Calculated properties

We ran r2SCAN meta-GGA on Co2Cu2LaNi [Cccm] and found that its spin polarisation in the vicinity of the Fermi level is -41.94 %, its largest local magnetic moment (spin contribution) is 1.667 Bohr magnetons and its alloy formation enthalpy from the P6/mmm parent compounds LaNi3Cu2 and LaCo3Cu2 is 25.37 meV per atom.

When CeCuGe [P6_3/mmc] is calculated with DFT (PBEsol), the spin polarisation in the vicinity of the Fermi level is 74.38 % and the largest local magnetic moment (spin contribution) is 0.682 Bohr magnetons. When it is measured, the ordered moment is 1.11 μB (for Ce, 1.5 K, neutron powder diffraction).

We ran WC on Co2Si [Fm-3m] (remark: doubtful) and found that its spin polarisation in the vicinity of the Fermi level is -15.08 % and its largest local magnetic moment (spin contribution) is 0.168 Bohr magnetons.

We ran MS-B86bl on ErFe2Si2 [I4/mmm] (-2% biaxial strain in the (001) plane) and found that its spin polarisation in the vicinity of the Fermi level is -76.30 % and its largest local magnetic moment (spin contribution) is 2.641 Bohr magnetons.